Computed values

Task: estimate the DFT-r2SCAN result for the (001) facet of MnNdGeH in P4/nmm (terminated by half a layer of H, with Nd beneath).
Answer: electron work function 3.4 eV

Q: What does DFT-r2SCAN give for the (110) facet of Al<sub>16</sub>Rh<sub>7</sub>Zr<sub>6</sub> in Fm-3m (terminated by half a layer of Al, with 2 Zr beneath)?
A: The electron work function is 4.2 eV.

Q: What does DFT-r2SCAN give for the (101) facet of Ni<sub>4</sub>Fe in I4/m (terminated by half a layer of Fe, with Ni beneath)?
A: The electron work function is 4.2 eV.
In experiments on Ni4Fe (Fm-3m), the work function is 5 eV.

Task: estimate the r2SCAN+rVV10 result for the (0001) facet of 6R-TaS<sub>2</sub> (S-terminated, with Ta, S, S, Ta and S beneath).
Answer: electron work function 6.0 eV
Experiment gives TaS2 (P63/mmc) a work function of 5.6 eV.

Q: What does r2SCAN+rVV10 give for the (10-11) facet of Bi<sub>5</sub>TiLa<sub>3</sub> in P6<sub>3</sub>/mcm (terminated by half a layer of LaBi, with Bi beneath)?
A: The electron work function is 3.9 eV.

Task: estimate the DFT-r2SCAN result for the (011) facet of Ta<sub>2</sub>ZrC<sub>3</sub> in Immm (C-terminated, with Ta, C and Ta beneath).
Answer: electron work function 5.3 eV

Q: What does DFT-r2SCAN give for the (100) facet of Sn<sub>3</sub>CaBa in Cmce (terminated by 2 Sn, with Ba<sub>2</sub>Sn<sub>4</sub> beneath)?
A: The electron work function is 4.0 eV.

Q: What does DFT-r2SCAN give for the (001) facet of RhMgCa<sub>4</sub> in C2/c (terminated by Mg (out of MgRh), with Ca beneath)?
A: The electron work function is 2.9 eV.

Task: estimate the DFT-r2SCAN result for the (11-20) facet of RuScGe in P-62m (Sc-terminated, with 3 Ge beneath).
Answer: electron work function 4.3 eV

Task: estimate the DFT-r2SCAN result for the (110) facet of Y<sub>4</sub>C<sub>5</sub> in Pbam (C-terminated, with C and Y beneath).
Answer: electron work function 3.5 eV

Task: estimate the DFT-r2SCAN result for the (100) surface of Sr3Pd2Ag2Ge4 in Immm (ending in Sr3Pd2Ag2Ge4 over Sr3Pd2Ag2Ge4).
Answer: electron work function 3.6 eV

Task: estimate the DFT-r2SCAN result for the (101) surface of Ca3Ga4 in Immm (ending in half a plane of Ca over Ca and Ga).
Answer: electron work function 2.6 eV

Q: What does DFT-r2SCAN give for the (10-10) facet of Al<sub>9</sub>Co<sub>2</sub>Sr in P6/mmm (SrAl-terminated, with 2 Al beneath)?
A: The electron work function is 3.7 eV.

Q: What does DFT-r2SCAN give for the (001) facet of Al<sub>5</sub>Ir<sub>6</sub>Mn in Cmmm (terminated by half a layer of Al, with 3 Ir beneath)?
A: The electron work function is 4.2 eV.

Q: What does DFT-r2SCAN give for the (0001) facet of Al<sub>2</sub>Ti<sub>5</sub>C<sub>3</sub> MAX phase (Al-terminated, with Ti and C beneath)?
A: The electron work function is 4.3 eV.

Q: What does DFT-r2SCAN give for the (101) surface of MgFeIr4Ga2 in P4/mmm (ending in half a plane of Ir over MgFe, 2 Ir and 2 Ga)?
A: The electron work function is 4.5 eV.

Q: What does DFT-r2SCAN give for the (100) facet of Al<sub>6</sub>Sr<sub>13</sub>Si<sub>8</sub>O in C2/m (terminated by 2 Sr, with Sr beneath)?
A: The electron work function is 2.3 eV.

Q: What does DFT-r2SCAN give for the (001) facet of In<sub>2</sub>NiGd in Cmcm (In-terminated, with GdNi beneath)?
A: The electron work function is 4.2 eV.

Q: What does DFT-r2SCAN give for the (310) facet of Fe<sub>5</sub>C<sub>2</sub> in C2/c (C-terminated, with Fe beneath)?
A: The electron work function is 4.3 eV.

Q: What does DFT-r2SCAN give for the (011) facet of Al<sub>2</sub>InPd<sub>3</sub>Y<sub>3</sub> in Amm2 (YAl-terminated, with Pd beneath)?
A: The electron work function is 3.4 eV.

Q: What does DFT-r2SCAN give for the (110) facet of NbZr<sub>4</sub>C<sub>5</sub> in I4/mmm (NbZr4C5-terminated, with NbZr4C5 beneath)?
A: The electron work function is 3.7 eV.

Task: estimate the DFT-r2SCAN result for the (110) facet of Bi<sub>3</sub>O<sub>5</sub> in C2/m (O-terminated, with Bi beneath).
Answer: electron work function 5.3 eV

Q: What does DFT-r2SCAN give for the (001) facet of IrNiCoTi in Pmmm (TiIr-terminated, with CoNi beneath)?
A: The electron work function is 5.0 eV.

Task: estimate the DFT-r2SCAN result for the (001) facet of ZrGe<sub>2</sub> in Cmcm (ZrGe<sub>2</sub>-terminated, with ZrGe<sub>2</sub> beneath).
Answer: electron work function 4.2 eV

Task: estimate the DFT-r2SCAN result for the (201) surface of Ca2SnGe2 in P4/mbm (ending in Ge over Ca).
Answer: electron work function 3.6 eV

Q: What does DFT-r2SCAN give for the (110) facet of thiospinel Co<sub>2</sub>CuS<sub>4</sub> (CuCoS<sub>2</sub>-terminated, with S beneath)?
A: The electron work function is 5.6 eV.

Q: What does DFT-r2SCAN give for the (001) facet of ThCr2Si2-type Co<sub>2</sub>BaAs<sub>2</sub> (terminated by half a layer of Ba, with As beneath)?
A: The electron work function is 1.6 eV.

Q: What does DFT-r2SCAN give for the (041) facet of RuGd<sub>2</sub>B<sub>6</sub> in Pbam (B-terminated, with 2 B beneath)?
A: The electron work function is 3.5 eV.

Task: estimate the DFT-r2SCAN result for the (101) surface of MnFeGa in I4mm (ending in Fe over Ga).
Answer: electron work function 4.1 eV

Q: What does DFT-r2SCAN give for the (01-12) facet of Cu<sub>3</sub>NiMg<sub>2</sub> in R-3m (terminated by half a layer of Mg, with 2 Cu beneath)?
A: The electron work function is 3.9 eV.

Q: What does DFT-r2SCAN give for the (01-11) facet of MoVC in P3m1 (Mo-terminated, with C beneath)?
A: The electron work function is 4.6 eV.

Task: estimate the DFT-r2SCAN result for the (100) facet of AgPtMg<sub>4</sub>La<sub>2</sub> in Amm2 (Mg-terminated, with Mg and LaPt beneath).
Answer: electron work function 3.4 eV